Formula & Symmetry & System & observed & Theory & Result \\
\hline
hexagonal NbNaO₂ & P6₃/mmc & - & - & HSE06 hybrid DFT & calculated least direct gap 2.41 eV \\
SnSb2Te4 & P63mc & temperature: 300 & - & r2SCAN+rVV10 & lattice thermal conductivity in its best direction at 300 K by the Boltzmann equation in r2SCAN 1.40 W/(m K); mean lattice thermal conductivity with one isotope of each element at 300 K by the Boltzmann equation in r2SCAN 1.08 W/(m K); share of the heat-carrying phonons' scattering that is by four-phonon collisions at 300 K by the Boltzmann equation in r2SCAN 10.1 %; free path beyond which half of the heat is carried at 300 K by the Boltzmann equation in r2SCAN 9.1 nm \\
trigonal RaSi₄O₉ & P321 & - & - & HSE06 hybrid DFT & calculated band gap 6.29 eV \\
Fe4Co4Al5Si3 & P-43m & - & - & r2SCAN meta-GGA & calculated band gap 0.00 eV \\
rhombohedral SnHfPb₂O₆ & R3 & - & - & r2SCAN+rVV10 & calculated band gap 3.35 eV \\
Th3RuAsO5 & P4/nmm & - & - & r2SCAN meta-GGA & formation energy -3.35 eV per atom \\
tetragonal BeZn₂HgSe₄ & I4̄2m & carriers: electrons & - & a thermal average over PBEsol's bands (fitted to HSE06's) & electrons' conductivity mass on HSE06's bands 0.163 mₑ \\
orthorhombic ZnNbSi & Cmcm & - & - & r2SCAN+D4, with independent particles & film's extinction coefficient k at 365 nm 2.87; film's refractive index n at 365 nm 3.27 \\
orthorhombic TaON & Pca2₁ & - & - & rev-vdW-DF2 & density 11.17 g/cm³; energy above competing phases 55 meV/atom \\
orthorhombic Ni₄Co₃LiSi₁₄ (0 7 1) & Immm & treated as non-magnetic & - & r2SCAN meta-GGA & surface energy 1.26 J/m² \\
Nb6CuCd & Pm-3 & - & - & r2SCAN meta-GGA & shear modulus 56 GPa; Young's modulus 150 GPa \\
orthorhombic Si₃C₄ & Pna2₁ & - & - & r2SCAN meta-GGA & electronic permittivity 9.58; lowest optical vibration at Γ 67 cm⁻¹; highest vibration at Γ, with the longitudinal shift 1648 cm⁻¹; mean frequency of the polar vibrations 352 cm⁻¹ \\
orthorhombic SnHfS₃ (1 0 0) & Pnma & - & - & r2SCAN+rVV10 & surface energy 0.33 J/m² \\
orthorhombic Ag₄Ba₄Li₂K₂Po₃Te₉ & Pmm2 & wavelength: 633, thickness: 10 & - & GGA-PBEsol & redness a* 1; yellowness b* -13; chroma C* 13; share of sunlight that a flat surface absorbs 53 %; transmittance of daylight through a film 10 nm thick 71 %; width of the hyperbolic range of photon energy 1.45 eV \\
rhombohedral NbScC₂ & R3̄m & - & - & GGA-PBEsol & formation energy -0.68 eV per atom \\
KMo3Te3 & P63/m & - & - & r2SCAN meta-GGA & bulk modulus 30 GPa \\
Cd4Te3Se & P-43m & - & - & DD-RSH-CAM with spin-orbit coupling & calculated band gap 1.57 eV \\
trigonal HgAu₃ & P3̄m1 & - & - & r2SCAN meta-GGA & density 17.67 g/cm³; energy above competing phases 74 meV/atom; cohesive energy 2.59 eV/atom; states at Fermi level 0.25 per eV per atom \\
tetragonal MgAg₂SiTe₄ (1 1 0) & I4̄ & - & - & r2SCAN+rVV10 & surface energy 0.52 J/m² \\
Ag2InGaTe3Se & P1 & temperature: 900, bands: hse06, carriers: holes, doping: 19 & - & strained cells' levels (r2SCAN, without spin-orbit coupling) & holes' deformation potential 2.6 eV \\
tetragonal ZnAu₂Na₂ & I4/mmm & - & - & r2SCAN meta-GGA & width of the hyperbolic range of photon energy 1.54 eV; chroma C* 26; lightness L* 70; redness a* 26; yellowness b* 2; least plasma energy over polarisations 4.84 eV \\
monoclinic BP₃O₆N₂ & C2 & - & - & r2SCAN meta-GGA & bulk modulus 60 GPa \\
tetragonal ZnCuS₂ & I4̄2d & - & - & r2SCAN meta-GGA & shear modulus 19 GPa; Young's modulus 54 GPa \\
GeSe & R-3m & (0001) surface & GeSe (orthorhombic (GeS-type, Pnma)): ionisation energy = 5.47 eV (photoemission) & r2SCAN+D4 & ionization energy 4.58 eV \\